{"formula": "monoclinic potassium thallium oxide KTlO(010) surface", "sg": "C2/m", "case": "3.6 Å thick layer", "xc": "HSEsol", "calculated min. direct gap [eV]": 2.534}
{"formula": "monoclinic Li2BrI(010) surface", "sg": "Cm", "case": "8.6 Å thick layer", "xc": "DFT-LDA", "calculated min. direct gap [eV]": 4.572}
{"formula": "Mg2HgZn2Te5", "sg": "Imm2", "case": "(100) surface, 6.7 Å film", "xc": "GGA-PBEsol", "calculated min. direct gap [eV]": 1.742}
{"formula": "orthorhombic Sc2S2Te", "sg": "Immm", "xc": "HSE06 hybrid DFT", "calculated min. direct gap [eV]": 2.195}
{"formula": "wurtzite CdTe", "sg": "P63mc", "xc": "DFT-LDA", "calculated min. direct gap [eV]": 0.529, "experiment": "CdTe (wurtzite, P63mc): band gap = 1.53 eV (nanostructure, micro-photoluminescence)"}
{"formula": "monoclinic SnPtSSe3", "sg": "Cm", "case": "2D sheet, 2-layer", "xc": "DFT-LDA", "calculated min. direct gap [eV]": 1.000}
{"formula": "trigonal CdZn3Se2Te2", "sg": "P3m1", "xc": "HSE06 hybrid DFT", "calculated min. direct gap [eV]": 0.854}
{"formula": "orthorhombic strontium zirconium selenide SrZrSe3(010) surface", "sg": "Pnma", "case": "3.9 Å thick layer", "xc": "HSE06 hybrid DFT", "calculated min. direct gap [eV]": 2.506}
{"formula": "monoclinic barium thorium silver selenide Ba2ThAg2Se5(010) surface", "sg": "C2/m", "case": "8.7 Å thick layer", "xc": "HISS", "calculated min. direct gap [eV]": 2.569}
{"formula": "tetragonal In2AsBi(110) surface", "sg": "I-42d", "case": "9.2 Å thick layer", "xc": "sX-LDA", "calculated min. direct gap [eV]": 0.728}
{"formula": "orthorhombic In2PAs(110) surface", "sg": "Pca21", "case": "10.3 Å thick layer", "xc": "HISS", "calculated min. direct gap [eV]": 0.811}
{"formula": "orthorhombic magnesium cadmium oxide MgCdO2(010) surface", "sg": "Pmmn", "case": "6.7 Å thick layer", "xc": "MS0", "calculated min. direct gap [eV]": 1.960}
{"formula": "trigonal calcium magnesium oxide Ca2MgO3(11-20) surface", "sg": "P-3m1", "case": "6.5 Å thick layer", "xc": "sX-LDA", "calculated min. direct gap [eV]": 3.426}
{"formula": "trigonal rubidium potassium zinc phosphide RbKZn2P2(11-20) surface", "sg": "P-3m1", "case": "6.1 Å thick layer", "xc": "r2SCAN+rVV10", "calculated min. direct gap [eV]": 1.413}
{"formula": "monoclinic Ga2AlAsTe3(010) surface", "sg": "Cm", "case": "4.1 Å thick layer", "xc": "MS0", "calculated min. direct gap [eV]": 2.163}
{"formula": "monoclinic Fr5Br2I3", "sg": "C2/m", "xc": "HSE06 hybrid DFT", "calculated min. direct gap [eV]": 4.475}
{"formula": "rutile-type SiO2(101) surface", "case": "9.0 Å thick layer", "xc": "HSEsol", "calculated min. direct gap [eV]": 6.081, "experiment": "bulk SiO2 (P42/mnm): optical gap = 8.75 eV (single crystal, 290 K, optical absorption threshold)"}
{"formula": "rhombohedral LuH2Br", "sg": "R-3m", "xc": "HSEsol", "calculated min. direct gap [eV]": 2.604}
{"formula": "monoclinic Hf2N2O(100) surface", "sg": "C2/m", "case": "11.1 Å thick layer", "xc": "r2SCAN meta-GGA", "calculated min. direct gap [eV]": 2.638}
{"formula": "anticotunnite Li2S(010) surface", "case": "7.5 Å thick layer", "xc": "HSE06 hybrid DFT", "calculated min. direct gap [eV]": 3.934}
{"formula": "tetragonal scandium zirconium tantalum oxide ScZrTaO6(100) surface", "sg": "P42nm", "case": "9.6 Å thick layer", "xc": "DFT-LDA", "calculated min. direct gap [eV]": 3.497}
{"formula": "tetragonal Ca2AsH(100) surface", "sg": "P4/nmm", "case": "8.7 Å thick layer", "xc": "GGA-PBEsol", "calculated min. direct gap [eV]": 1.379}
{"formula": "rhombohedral lead cadmium tin selenide Pb2Cd2SnSe5(11-20) surface", "sg": "R-3m", "case": "8.4 Å thick layer", "xc": "GGA-PBEsol", "calculated min. direct gap [eV]": 0.730}
{"formula": "pseudobrookite Sc2TiO5", "xc": "BLYP", "calculated min. direct gap [eV]": 3.309}
{"formula": "rhombohedral InAl4N2P3(11-20) surface", "sg": "R3m", "case": "5.5 Å thick layer", "xc": "HSE06 hybrid DFT", "calculated min. direct gap [eV]": 1.513}
{"formula": "triclinic barium selenide Ba2Se3(010) surface", "sg": "P-1", "case": "14.7 Å thick layer", "xc": "r2SCAN meta-GGA", "calculated min. direct gap [eV]": 1.988}
{"formula": "trigonal Mg2Al2S3Te2", "sg": "P-3m1", "case": "2D sheet, 1L", "xc": "rVV10", "calculated min. direct gap [eV]": 2.828}
{"formula": "CdGeN2", "case": "thin (010)-oriented layer, thickness ≈ 14 Å, indices referred to the ordered cell", "xc": "vdW-DF3-opt2", "calculated min. direct gap [eV]": 1.020}
{"formula": "monoclinic indium gallium aluminum phosphide InGa2Al3P6(100) surface", "sg": "C2", "case": "11.7 Å thick layer", "xc": "HSE06 hybrid DFT", "calculated min. direct gap [eV]": 1.940}
{"formula": "tetragonal In2PSb", "sg": "I-42d", "xc": "HSE06 hybrid DFT", "calculated min. direct gap [eV]": 0.698}
{"formula": "rhombohedral copper iridium sulfide CuIrS2(11-20) surface", "sg": "R-3m", "case": "10.7 Å thick layer", "xc": "HSE12s", "calculated min. direct gap [eV]": 1.324}
{"formula": "monoclinic yttrium scandium indium selenide Y2ScIn3Se6(010) surface", "sg": "C2/m", "case": "6.0 Å thick layer", "xc": "HISS", "calculated min. direct gap [eV]": 1.365}